Computed values

PdRu$_{5}$Zr$_{6}$ [Immm, #71]; PBEsol; average volume per atom: 17.1 Å^3/atom
ordered LaP$_{0.8}$Sb$_{0.2}$ [C2/m, #12]; r²SCAN; average volume per atom: 29.4 Å^3/atom
ordered Zn$_{0.5}$Cd$_{0.5}$Se [Pmn2$_{1}$, #31]; HSE06; average volume per atom: 27.1 Å^3/atom
Ge$_{4}$HfPd$_{6}$ [P$\bar{6}$m2, #187]; HSE06; average volume per atom: 15.8 Å^3/atom
F$_{7}$InSc$_{2}$ [Cmmm, #65]; SevenNet-0 (machine-learned potential); average volume per atom: 15.0 Å^3/atom
Cu$_{2}$GeHgS$_{4}$ [Fmm2, #42]; PBEsol; average volume per atom: 19.5 Å^3/atom; vs experimental value: Cu2GeHgS4 (I-42m): volume = 19.84 Å³/atom (diffraction)
KTlS [P21/m]; SevenNet-0 (machine-learned potential); average volume per atom: 34.6 Å^3/atom
S$_{8}$TaV$_{4}$ [C2/m, #12]; r²SCAN; average volume per atom: 17.9 Å^3/atom
Pd3NiSi4 [Pm]; PBEsol; average volume per atom: 13.9 Å^3/atom
MgY$_{2}$Zn$_{4}$ [C2/m, #12]; PBEsol; average volume per atom: 19.4 Å^3/atom
Co$_{8}$W [I4/mmm, #139]; HSE06; average volume per atom: 12.2 Å^3/atom
NbV3N5 [Cm]; PBEsol; average volume per atom: 9.5 Å^3/atom